TaTiSi in P3212 | r2SCAN meta-GGA | atomic volume: 15.9 A^3/atom
In4TeSe2S in P3m1 | GW (G0W0@PBE) | calculated Eg (direct): 0.717 eV
KBiO2 in R-3m | PBE+D3(BJ) | min. optical phonon freq. at Γ (imag. as negative): 60.88 cm⁻¹
AgCuCoSn in F-43m, pressure: 10 GPa | DFT (PBEsol) (remark: doubtful) | largest on-site spin moment: 0.000 μ_B
NiAs-type AuSn, pressure: 2 GPa | revTPSS | calculated bandgap energy: 0.00 eV; vs lab value: AuSn (B8_1, P63/mmc) at ambient pressure: band gap = 0 eV (a metal, no gap)
L21 TiCo2Sn | DFT (PBEsol) | atomic volume: 13.5 A^3/atom; vs lab value: volume = 13.91 Å³/atom (diffraction)
Sb2SSe2 in P3m1, pressure: 3 GPa | PBE+D3(BJ) | calculated Eg (direct): 0.307 eV; vs lab value: Sb2SSe2 (alloy, Pnma): band gap = 1.25 eV (nanostructure, optical absorption)
ScTaV2Re2 in Imm2 | MACE-MPA-0 (machine-learned potential) | atomic volume: 16.3 A^3/atom
CdZnSe2 in P-4m2 | LDA (VWN) | calculated Eg (direct): 0.430 eV; vs lab value: CdZnSe2 (alloy, F-43m): band gap = 2.1 eV (experimental value quoted from Adachi's 2009 compilation)
LiInSe2 in Pna21 | WC | hole effective mass (harmonic mean over directions): 0.557 m_e
Mn2CoFe in P4/mmm | TPSS | DOS within ~0.2 eV of EF: 0.729 states/eV per atom | average electron speed at the Fermi level: 2.871 10⁵ m/s | spin polarization near the Fermi level: 75.88 % | largest on-site spin moment: 2.533 μ_B
CdHgZn3S5 in R3m, -0.8% biaxial strain in the (0001) plane | r2SCAN meta-GGA | hole effective mass (harmonic mean over directions): 0.442 m_e | total energy per atom referenced to zero strain: 1.169 meV per atom | mean biaxial stress (tension positive): -0.965 GPa
CdInGaSe4 in I-4, biaxial ε∥ = -3%, (110) plane | DFT (PBEsol) | calculated bandgap energy: 0.89 eV
NiIrCl6 in C2 | PBE+D3(BJ) | atomic volume: 21.6 A^3/atom
Li2TaNbS6 in R3 | DFT (PBE) | formation energy per atom: -0.96 eV atom⁻¹
MgHg4Te5 in I-4m2 | PET-OMat-S (machine-learned potential) | atomic volume: 36.5 A^3/atom
Li2MgMnPd4 in R-3m, biaxial ε∥ = -2.4%, (0001) plane | DFT (PBE) | DOS within ~0.2 eV of EF: 0.235 states/eV per atom | spin polarization near the Fermi level: -3.94 % | largest on-site spin moment: 3.985 μ_B
SbBN2 in Pmma | vdW-DF | DOS within ~0.2 eV of EF: 0.497 states/eV per atom
AuIn8Sb in C222, fixed AuSn8Sb cell | DFT (PBE) | DOS within ~0.2 eV of EF: 0.522 states/eV per atom
Suzuki-type Li6MgCl8 in Fm-3m | PBE0 | calculated Eg (direct): 8.309 eV
Cd2MgS2Se in Imm2 | rSCAN | calculated Eg (direct): 2.061 eV
wurtzite CdTe | DFT (PBEsol) | min. optical phonon freq. at Γ (imag. as negative): 27.16 cm⁻¹
Li2Sb2O3Te3 in R3, uniaxial strain ε = -3% along [0001] | DFT (PBEsol) | a-axis length: 5.665 angstrom | lattice constant c: 21.89 angstrom | density ρ: 5.634 g/cm^3 | average nearest-neighbor distance ⟨dNN⟩: 2.336 angstrom | minimum first-shell distance around Te: 2.902 angstrom | maximum distance from Te to its first-shell neighbors: 3.317 angstrom
Ga3InN4 in P-43m | r²SCAN+D3(BJ) | calculated bandgap energy: 1.39 eV; vs lab value: Ga3InN4 (alloy, P63mc): band gap = 2.55 eV (film, 105 nm, 295 K, optical transmission)
rock-salt KCl in Fm-3m, -3.6% biaxial strain in the (001) plane | DFT (PBEsol) | atomic volume: 28.8 A^3/atom; vs lab value: unstrained KCl (Fm-3m): volume = 30.94 Å³/atom (diffraction)
Mn2FeO3 in P2/m, biaxial ε∥ = -1.5%, (001) plane | DFT (PBE) | DOS within ~0.4 eV of EF: 0.681 states/eV per atom | spin polarization near the Fermi level: -20.69 % | largest on-site spin moment: 4.349 μ_B | total energy per atom referenced to zero strain: 3.400 meV per atom | mean biaxial stress (tension positive): -3.028 GPa
Sc5InN6 in C2/m | SevenNet-l3i5 (machine-learned potential) | formation energy per atom: -1.57 eV atom⁻¹
Ga2PAs in P3m1 | PET-OMat-S (machine-learned potential) | atomic volume: 22.3 A^3/atom
BaScIr6Si4 in P6/mmm, at 3 GPa | DFT (PBEsol) (remark: doubtful) | DOS within ~0.4 eV of EF: 0.333 states/eV per atom
SiC in P3m1 | SevenNet-0 (machine-learned potential) | C44: 106.6 GPa | polycrystalline Poisson's ratio ν (Hill average): 0.254 | estimated Vickers hardness (empirical correlation): 18.37 GPa | isotropic aggregate VP: 10.78 km/s | isotropic aggregate VS: 6.193 km/s | θD from elastic constants: 935.3 K; vs lab value: SiC (3C, F-43m): Debye temperature = 1200 K; SiC (4H, P63mc): Poisson's ratio = 0.14 (single crystal, 298 K); SiC (phase not stated): hardness = 2500 kgf/mm², or 24.52 GPa, longitudinal speed of sound = 11.73 km/s (ultrasonic), transverse speed of sound = 7.2 km/s (ceramic, armour-grade tile, density 3.155 g/cm3, ultrasonic)
Sr2TiVO6 in P4/mmm, +1.5% [100]/[001] shear strain | r2SCAN meta-GGA | average nearest-neighbor distance ⟨dNN⟩: 2.091 angstrom | minimum first-shell distance around Sr: 2.719 angstrom | maximum distance from Sr to its first-shell neighbors: 2.773 angstrom
AlCu2InO4 in P-3m1 | PBE+D3(BJ) (remark: without LO-TO splitting) | maximum zone-center phonon frequency (no LO-TO splitting): 740 cm⁻¹